InSnCl3 in R-3; r2SCAN+rVV10; principal EFG component V_zz at the Cl site 8.98 ×10²¹ V/m²; chlorine electric field gradient (EFG) asymmetry parameter 0.35; magnitude of e²qQ/h at the Cl site 17.7 MHz; highest Cl NQR frequency 9.05 MHz
FeCo5 in P-62m; DFT (r2SCAN); reflectance trough wavelength 740 nm; reflectivity at the dip wavelength 58 %
PrAg2Ge2 in I4/mmm; DFT (r2SCAN); width of the hyperbolic frequency range 0.00 eV; average interband dielectric loss factor ε″ over the 800–2500 nm band 30
CeMoO4Cl in P21/c; r2SCAN+U; Bader partial charge averaged over Ce sites 2.25 e; Bader partial charge averaged over Mo sites 2.84 e; Bader partial charge averaged over O sites -1.09 e; Bader partial charge averaged over Cl sites -0.75 e
Bi3AsTe6 in R3m; r2SCAN+rVV10; shear modulus 19.3 GPa; E-modulus 47.8 GPa; Poisson's ratio 0.24; volumetric mass density 7.33 g/cc; bulk modulus of elasticity 27.8 GPa; universal anisotropy 1.7
Cs4USe5 in I4; r2SCAN+rVV10 shifted to the HSE06 gap; RI at 589 nm (polarization ⊥ c) 2.77; c-axis refractive index at 589 nm 2.37
PdPt5Cu6 in P2/m; DFT (r2SCAN); ε″ (interband, 3 eV) 13; ε″ (interband, 5 eV) 4.7
PdSe2 in P21/c; hybrid DFT (HSE06); calculated direct gap E_g^dir 1.28 eV; calculated band gap in the presence of spin-orbit coupling 1.04 eV; vs measured: PdSe2 (layered pentagonal, Pbca): band gap = 0.5 eV (optical transmission and reflection)
ordered CaAuAs0.5P0.5 in P-6m2; DFT (r2SCAN); L* value 75; a* value -2; CIE 1976 b* coordinate 4; metric chroma C*_ab 5
Ag2GaAl6 in Immm; DFT (r2SCAN); Ag–Ga nearest-neighbor distance 2.78 angstrom; nearest-neighbour Al–Al distance 2.79 angstrom
Ta3Nb2W4 in C2/m; DFT (r2SCAN); shear modulus 72.8 GPa; E-modulus 198 GPa; Poisson's ratio 0.36; volumetric mass density 16 g/cc; bulk modulus of elasticity 242 GPa; universal anisotropy 0.25
C24H30Ho2O18P6 in P-1; hybrid DFT (HSE06) (remark: 4f levels left out); calculated direct gap E_g^dir 5.01 eV
CaCo2(P2O7)2 in P1; r2SCAN+U; elastic stiffness C45 -4.3 GPa; elastic stiffness C46 6.0 GPa; elastic stiffness C56 -1.5 GPa
PbCr5Se8 in C2/m; DFT (r2SCAN); DOS(E_F) (with SOC) 0.19 per eV per atom
Ti2Ni2Cu3 in C2/m; DFT (r2SCAN); PDOS(E_F) of titanium 3d orbitals per eV per atom of Ti 0.77; PDOS(E_F) of nickel 3d orbitals per eV per atom of Ni 0.28; PDOS(E_F) of copper 3d orbitals per eV per atom of Cu 0.096
Cs3Mn2I8 in R-3m; DFT (r2SCAN); average spin moment m_s per Mn site including the moments it induces 4.49 μB